DFT results

| compound | space group | theory | static dielectric constant ε$_0$ | observed |
|---|---|---|---|---|
| monoclinic MgTi$_2$O$_5$ | C2/c | r²SCAN | 33.2 | MgTi2O5 (Cmcm): static permittivity 17.4 (powder, microwave dielectric measurement) |
| T2-MgAl$_2$C$_2$ | P$\bar{3}$m1 | r2SCANh | 19.5 | - |